Computed values

[GGA-PBE] Hf4SnGeSi2O16 (P-4m2): theoretical band gap E_g = 3.52 eV
[GGA-PBE] monoclinic ordered Ga0.5Al0.5As (Cm), Cm atomic arrangement: mean atomic volume = 23.8 Å^3/atom
[PET-OMAD-S (machine-learned potential)] rhombohedral Zr3Si3N8 (R3), ε_biax = +1.2% in the (0001) plane: mean atomic volume = 11.9 Å^3/atom
[r2SCAN+rVV10] tetragonal tungsten trioxide (P4/nmm): mean atomic volume = 13.9 Å^3/atom; vs experimental value: volume 13.83 Å³/atom (diffraction)
[r²SCAN] tetragonal ThAu2Al2 (P4/nmm), (110) biaxial strain, ε_∥ = +1.5%, ε_⊥ = 0 (remark: without LO-TO splitting): highest Γ-point phonon frequency = 316 1/cm
[HSEsol] antiperovskite Ca3SnO (Pm-3m): theoretical band gap E_g = 0.40 eV
[r2SCAN+D3(BJ)-ATM] orthorhombic VW2NbS8 (Pmm2): electronic DOS in a window of about ±0.4 eV centered on the Fermi energy = 0.173 states/eV per atom, electron spin polarization in an energy window around E_F = -33.87 %, largest atomic spin magnetic moment = 1.037 Bohr magnetons
[PBE+D3] BiBr3, sheet: ionization potential = 7.28 eV